Computed values

Within DFT-PBE, TiBiFe2O6 (R3) is found to have an electronic density of states near the Fermi level (within about 0.2 eV) of 0.736 states/eV per atom, a highest spin magnetic moment among all atomic sites of 3.557 μ_B and a degree of spin polarisation around EF of 21.30 %. Within DFT-r2SCAN, Pb2HfNbO6 (P4/mmm) (P4/mmm chemical order, 67% hetero-pairs) is found to have a volume per atom of 13.7 Å3/atom. Within DFT (LDA), Nb2WVO8 (Cmm2) (biaxially strained by -1.5% in the (001) plane) is found to have a magnetic moment per atom of 0.19 μB/atom. Within DFT (LDA), W3Al (Immm) (+3.6% axial strain in the [001] direction) is found to have an electronic density of states near the Fermi level (within about 0.2 eV) of 0.687 states/eV per atom and an average vF of 3.892 10⁵ m/s. Within HSE06@PBE, Sr3BAsO3 (P6_3/mmc) is found to have a theoretical electronic band gap of 2.65 eV. NaMgAs (P4/nmm) was studied in DFT-PBEsol, where its ΔEf equals -0.62 eV per atom. In the lab, CdO (phase not stated) shows a smallest direct gap of 2.28 eV (100 K, thermoreflectance). Within DFT-HSE06, cadmium oxide (CdO) (P6_3mc) is found to have a theoretical Eg (direct) of 1.023 eV. TaScS2 (P-6m2) was studied in PET-OMAD-S (machine-learned potential), where its minimum optical phonon frequency ω_min at the Γ point (imaginary modes negative) equals -43.64 cm^-1. TiSiC2 (P6_3mc) (biaxially strained by -1.5% in the (0001) plane) was studied in DFT-PBEsol, where its minimum optical phonon frequency ω_min at the Γ point (imaginary modes negative) equals 57.62 cm^-1. Within DFT-PBEsol, SrCaRu2O6 (I-42m) (+1.5% axial strain in the [110] direction) is found to have an average Poisson strain of -0.687 %. Within PET-OMat-S (machine-learned potential), a nanosheet of BiSbSeTe2 (biaxial in-plane strain ε = +0.5%) (remark: without LO-TO splitting) is found to have a highest Γ-point phonon frequency of 172 cm^-1. Within PBE+U, Ni2TeSe2O8 (C2/c) is found to have a magnetic moment per atom of 0.00 μB/atom. Within PET-OMat-S (machine-learned potential), TiAuLi2 (P4/mmm) is found to have a second-order elastic constant C44 of 38.83 GPa and a ν_VRH of 0.322. InAlO3 (R3m) (biaxially strained by -2% in the (11-20) plane) was studied in DFT-PBEsol, where its cell parameter along the c axis equals 17.60 Å, its volumetric mass density equals 5.883 g/cm3, its mean nearest-neighbour distance equals 1.914 Å, its minimum first-shell distance around Al equals 1.855 Å and its (11-20) out-of-plane strain equals 2.080 %. As measured, PbWO4 (I41/a) at ambient pressure has a volume of 15.28 Å³/atom (diffraction). Within DFT-r2SCAN, tetragonal lead tungstate (at 6 GPa) is found to have a volume per atom of 14.1 Å3/atom. B2 AgMg (Pm-3m) (in the unit cell of AgCd) was studied in DFT-PBE, where its mean nearest-neighbour distance equals 2.928 Å and its mean distance between the magnesium site and the 8 closest atoms equals 2.928 Å. RbBF4 (P4/mbm) was studied in LAK, where its theoretical electronic band gap equals 6.91 eV. A nanosheet of PdTa2S5 was studied in DFT-r2SCAN, where its E_vac − E_VBM equals 5.66 eV. Within WC, Fe3PtNi4 (P4/mmm) is found to have an electronic density of states near the Fermi level (within about 0.2 eV) of 0.754 states/eV per atom, a degree of spin polarisation around EF of -52.90 % and a highest spin magnetic moment among all atomic sites of 2.809 μ_B. Within SevenNet-l3i5 (machine-learned potential), Sn3GeSi2 (P3m1) is found to have a bulk modulus B0 of 48 GPa. Within DFT-r2SCAN, In8P3As5 (Pm) (Pm chemical order, 42% hetero-pairs) is found to have a volume per atom of 27.4 Å3/atom. In3NPAs (P3m1) was studied in DFT-r2SCAN, where its electronic density of states near the Fermi level (within about 0.2 eV) equals 0.099 states/eV per atom. MgZnO2 (P3m1) was studied in PBEsol+D3, where its volume per atom equals 11.8 Å3/atom. Within DFT-PBEsol, In3PSb2 (P3m1) is found to have a ΔEf of -0.07 eV per atom.